RbAg5S3 (P-62c): theory against experiment

Volume. Calculations give 23.59 Å³/atom with r2SCAN. Experiment gives 22.70 Å³/atom (296 K, diffraction).